Q: What does HSE06 give for HfTiS2Se2 (Cm)?
A: The calculated minimum direct energy gap is 0.736 eV.

Q: What does PBE0 give for 2H-InAs (+2% uniaxial strain along [0001])?
A: The calculated minimum direct energy gap is 0.963 eV.
In experiments on InAs (wurtzite, P63mc), the band gap is 0.44 eV (nanostructure, 300 K, polarized photocurrent spectroscopy).

Task: estimate the PBEsol+D3 result for CdHgZn3Se5 (Imm2).
Answer: calculated minimum direct energy gap 0.561 eV

Q: What does HSE06 give for HgPbF6 (R-3)?
A: The calculated minimum direct energy gap is 3.057 eV.

Q: What does GW (G0W0@PBE) give for MgTiO3 (P4mm)?
A: The calculated minimum direct energy gap is 5.083 eV.
Measurements on MgTiO3 (R-3) find a band gap of 3.7 eV (298 K).

Q: What does evGW@r²SCAN give for In2Ga4SeS5 (Cm)?
A: The calculated minimum direct energy gap is 2.507 eV.

Q: What does r2SCAN give for MgLaLuO4 (Aem2) (at 2 GPa)?
A: The calculated minimum direct energy gap is 4.473 eV.

Q: What does HSE06 give for Ga2Al2PAs3 (P3m1) (+2% uniaxial strain along [0001], other dimensions held)?
A: The calculated minimum direct energy gap is 1.784 eV, the hole eff. mass (directional harmonic avg.) is 0.223 mₑ, the strain energy per atom is 4.500 meV per atom and the uniaxial tensile stress (negative in compression) is 3.183 GPa.

Task: estimate the TPSS result for BaPbSn2O6 (Pmm2).
Answer: calculated minimum direct energy gap 1.994 eV

Task: estimate the GLLB-SC result for ZrMoWO8 (Cm) (-1.5% uniaxial strain along [010]).
Answer: calculated minimum direct energy gap 5.062 eV

Task: estimate the r²SCAN+D3(BJ)-ATM result for Y4Ag4Se3STe4 (Pm) (+1.8% shear strain between [001] and [010]).
Answer: calculated minimum direct energy gap 1.980 eV

Task: estimate the PBEsol result for In2GaAlAs4 (P3m1) (on the lattice of In2GaAlP4).
Answer: calculated minimum direct energy gap 0.306 eV

Task: estimate the HISS+SOC result for C6H12N2O4Sn (C2/c).
Answer: calculated minimum direct energy gap 5.704 eV

Q: What does HSE06+D3 give for Ag2BiSbS2Cl4 (Amm2)?
A: The calculated minimum direct energy gap is 1.903 eV and the median of the optical transition energies is 6.063 eV.

Q: What does GW (G0W0@r²SCAN) give for AlAsSSe3 (P1)?
A: The calculated minimum direct energy gap is 2.650 eV.

Task: estimate the r2SCAN result for LaLuO3 (P3m1) (-0.8% biaxial strain in the (11-20) plane).
Answer: calculated minimum direct energy gap 4.868 eV
In the lab, unstrained LaLuO3 (perovskite, Pnma) shows an optical gap of 5.6 eV.

Q: What does B1WC give for Ba3Mg2Cu2Bi4 (P-3m1)?
A: The calculated minimum direct energy gap is 0.627 eV.

Q: What does DD-r²SCANH give for tetragonal SrZrO3 (I4/mcm) (at 3 GPa)?
A: The calculated minimum direct energy gap is 6.177 eV.

Task: estimate the HSE06+D3 result for C2N2S (Cmce) (on the lattice of C2N2Se).
Answer: calculated minimum direct energy gap 5.282 eV and hole eff. mass (directional harmonic avg.) 2.334 mₑ

Q: What does PBEsol give for LaAlTiO5 (C2/c) (+3% biaxial strain in the (001) plane)?
A: The calculated minimum direct energy gap is 3.553 eV.

Q: What does HSE06+D3 give for C18Br2F10N2S2 (P21/c) (at 8 GPa)?
A: The calculated minimum direct energy gap is 2.483 eV.

Task: estimate the HSE06 result for scheelite-type ZrSiO4 (at 12 GPa).
Answer: calculated minimum direct energy gap 6.317 eV and median of the optical transition energies 12.14 eV

Task: estimate the TASK result for Al2Se5 (C2/m) (at 4.5 GPa).
Answer: calculated minimum direct energy gap 2.175 eV

Q: What does LDA give for C2H8ClN5O (P-1) (-4.5% uniaxial strain along [001], other dimensions held)?
A: The calculated minimum direct energy gap is 4.445 eV.